Simulation summary

RbAuS (#63) by DFT (PBEsol) → average volume per atom 29.4 Å³/atom; vs experimental value: volume 29.63 Å³/atom (diffraction)
Mg2Sc2Ni (I4/mmm), -1% biaxial strain in the (001) plane by MACE-MPA-0 (machine-learned potential) → average volume per atom 20.3 Å³/atom
FePtNi2 (P4/mmm) by r2SCAN meta-GGA → average volume per atom 12.3 Å³/atom
In$_2$AlN$_3$ (#6) by HSE06 hybrid DFT → average volume per atom 13.6 Å³/atom
LuTi$_2$Ga$_4$ (#139), +3.6% uniaxial deformation along [001] by HSE06 hybrid DFT → average volume per atom 17.6 Å³/atom
chalcopyrite InGaAs$_2$ by DFT-LDA → average volume per atom 24.6 Å³/atom
YCo$_3$B$_2$ (#191), under 20 GPa pressure by DFT-LDA → average volume per atom 9.6 Å³/atom; vs experimental value: YCo3B2 (P6/mmm) at ambient pressure: volume 11.11 Å³/atom (diffraction)
chalcopyrite zinc germanium phosphide by DFT (PBEsol) → average volume per atom 19.6 Å³/atom; vs experimental value: volume 20.05 Å³/atom (diffraction)